[r²SCAN+rVV10] Zn2(Se2)2·11H2O (space group P2_1): volume = 11.7 Å³/atom
[PBE] CrMoF6 (space group R-3): volume = 14.0 Å³/atom
[r2SCAN] KMoReO6 (space group P4/nmm), spin-paired calculation: volume = 12.6 Å³/atom
[r2SCAN] Mn3AlC (space group Pm-3m): volume = 12.4 Å³/atom
[r2SCAN] potassium sulfide (space group P6_3/mmc): volume = 28.4 Å³/atom; vs expt.: K2S (Fm-3m): volume = 33.65 Å³/atom (diffraction)
[r2SCAN] SrCoGe (space group Pnma): volume = 24.1 Å³/atom
[r²SCAN+D3] La2RhI2 (space group R-3m): volume = 34.6 Å³/atom
[r²SCAN+rVV10] MgVO3 (space group P-1): volume = 9.9 Å³/atom; vs expt.: MgVO3 (Cmmm): volume = 13.88 Å³/atom (diffraction)